With r2SCAN+rVV10, we obtain for MnAlF5 in Cmcm a ΔHf of -3.46 eV/atom.
Calculations on Be2CaAsP in No. 164 with HSE06 yield a calculated VBM–CBM gap of 1.11 eV.
With r2SCAN, we obtain for Ca2FeTcO6 in P21/c a ΔHf of -2.39 eV/atom.
With PBE, we obtain for Ga3CuNi2Nd3 in No. 189 a bulk modulus B of 78 GPa.
With r2SCAN, we obtain for MnCuNaSe2 in No. 156 a net magnetic moment μ of 0.00 μB per atom.
With HSE06, we obtain for Na2PdPtH6 in Fm-3m a net magnetic moment μ of 0.01 μB per atom.
Calculations on RuBiI in No. 11 with r2SCAN yield a mass per unit volume of 8.69 g/cm3, a decomposition energy (negative if stable) of 355 meV atom⁻¹ and a cohesive energy of 3.17 eV/atom.
Calculations on Cu2HoGe2 in No. 139 with r2SCAN yield a ΔHf of -0.55 eV/atom.
With HSE06, we obtain for Bi4Au3La3 in No. 220 a calculated VBM–CBM gap of 0.77 eV.
With r2SCAN, we obtain for AgTlTe in No. 62 a mass per unit volume of 8.54 g/cm3, a decomposition energy (negative if stable) of -12 meV atom⁻¹ and a cohesive energy of 2.67 eV/atom.
With r2SCAN, we obtain for Ag2LiPS4 in No. 121 a net magnetic moment μ of 0.00 μB per atom.
As measured, BaSnS2 (P21/c) has a density of 4.6298 g/cm³ (monoclinic, from X-ray cell). With r2SCAN, we obtain for BaSnS2 in P21/c a mass per unit volume of 4.48 g/cm3, a decomposition energy (negative if stable) of -19 meV atom⁻¹ and a cohesive energy of 4.31 eV/atom.
Calculations on CdBeTe2 in I-42d with r2SCAN yield a bulk modulus B of 49 GPa.
With r2SCAN+rVV10, we obtain for ThGeTe4 in Cmc21 a mass per unit volume of 6.69 g/cm3, a decomposition energy (negative if stable) of 33 meV atom⁻¹ and a cohesive energy of 4.16 eV/atom.
With HSEsol, we obtain for AlTlI4 in No. 31 a net magnetic moment μ of 0.00 μB per atom.
Calculations on Lu2NSeF in No. 156 with r2SCAN yield a ΔHf of -2.58 eV/atom.
Calculations on MnLa2PbO6 in No. 225 with r2SCAN+U yield a ΔHf of -2.40 eV/atom.
Experimentally, LiFeO2 (alloy, Fm-3m) has a formation enthalpy of -750.7 kJ/mol (solution calorimetry). With r2SCAN+U, we obtain for gamma-lithium iron(III) oxide in No. 141 a ΔHf of -1.95 eV/atom.
With r2SCAN+U fit to orders, mean field, we obtain for CrCl in No. 129 (transition: Néel) a mean-field Néel temperature T_N from energy mapping of 1088 K.
With HSE06, we obtain for KIn(CN2)2 in C2/c a calculated lowest direct bandgap of 4.09 eV.
With r2SCAN, we obtain for Pt2PaGd in No. 38 (species: O2 Sn) an energy liberated on incorporation of O2 of 11.05 eV per molecule, a relative mass taken up as O2 in the first step of 2.5 %, an energy given off on taking up solid Sn of 0.79 eV per Sn atom and a weight gain in the first step of tin uptake of 22.9 %.
Calculations on MnSr2PoO6 in No. 14 with r2SCAN+U yield a calculated VBM–CBM gap of 0.66 eV.
With r2SCAN, we obtain for CrTaO4 (chromium tantalate) in No. 109 a mass per unit volume of 7.56 g/cm3, a decomposition energy (negative if stable) of -17 meV atom⁻¹ and a cohesive energy of 6.64 eV/atom.
With r2SCAN+rVV10, we obtain for Cd2Sb3Br in No. 15 a net magnetic moment μ of 0.00 μB per atom.